First-principles data

Within DFT-HSE06, 3R-WSe2 (R3m) is found to have a calculated energy band gap of 1.57 eV. As measured, WSe2 (2H, P63/mmc) has a band gap of 1.3 eV (time-resolved ARPES). Within DFT-HSE06, ScMgRhPb (F$\bar{4}$3m) is found to have a calculated energy band gap of 0.26 eV. Within DFT-PBE, Ag$_{2}$SiSe$_{3}$ (Cmc2$_{1}$) is found to have a calculated energy band gap of 0.42 eV. Within DFT-PBEsol, RbTl$_{3}$Te$_{4}$ (C2/m) is found to have a calculated energy band gap of 0.00 eV. Within DFT-HSE06, NaAgH$_{2}$ (C2/c) is found to have a calculated energy band gap of 1.69 eV. In$_{2}$CrBr$_{4}$ (Cmce) was studied in r²SCAN+rVV10, where its calculated energy band gap equals 0.40 eV. Within HSEsol, Rb$_{3}$SbS$_{3}$ (P2$_{1}$3) is found to have a calculated energy band gap of 3.52 eV. Within DFT-HSE06, RbTeF5 (Ima2) is found to have a calculated energy band gap of 6.80 eV. K$_{2}$CaZnF$_{6}$ (Fm$\bar{3}$m) was studied in DFT-HSE06, where its calculated energy band gap equals 7.75 eV. K$_{2}$Bi$_{2}$SnSe$_{6}$ (P$\bar{3}$1m) was studied in DFT-HSE06, where its calculated energy band gap equals 1.31 eV. Cu2S (Cmcm) was studied in DFT-HSE06, where its calculated energy band gap equals 0.60 eV. Measurements on Cu2S (phase not stated) find a band gap of 1.2 eV (0 K). Within DFT-HSE06, LiCaAs (P6$_{3}$/mmc) is found to have a calculated energy band gap of 1.68 eV. CsCrCl$_{3}$ (C2/c) was studied in r²SCAN+U, where its calculated energy band gap equals 1.69 eV. RaBiO$_{2}$I (I4$_{1}$/amd) was studied in r²SCAN+rVV10, where its calculated energy band gap equals 3.16 eV. Within DFT-r2SCAN, VNiRu$_{3}$Be$_{3}$ (R$\bar{3}$m) is found to have a calculated energy band gap of 0.00 eV. Within r²SCAN+D4, YTeI (C2/m) is found to have a calculated energy band gap of 1.40 eV. Cs$_{2}$NiO$_{3}$ (P$\bar{1}$) was studied in r²SCAN+U, where its calculated energy band gap equals 0.98 eV. RbAgFe$_{2}$O$_{4}$ (P6$_{3}$22) was studied in r²SCAN+U, where its calculated energy band gap equals 1.00 eV. MgAl$_{2}$Si$_{2}$C$_{4}$ (P$\bar{3}$m1) was studied in DFT-HSE06, where its calculated energy band gap equals 2.95 eV. BaSc$_{2}$F$_{8}$ (C2/m) was studied in DFT-HSE06, where its calculated energy band gap equals 8.04 eV. Within DFT-HSE06, Na$_{2}$CdSe$_{2}$ (C2/c) is found to have a calculated energy band gap of 2.35 eV. K$_{2}$MgCoF$_{6}$ (Fm$\bar{3}$m) was studied in DFT-HSE06, where its calculated energy band gap equals 5.13 eV. Within DFT-PBE, WOsB$_{6}$ (Imm2) is found to have a calculated energy band gap of 0.00 eV. Y2Fe3Os (R-3m) was studied in DFT-PBE, where its calculated energy band gap equals 0.00 eV.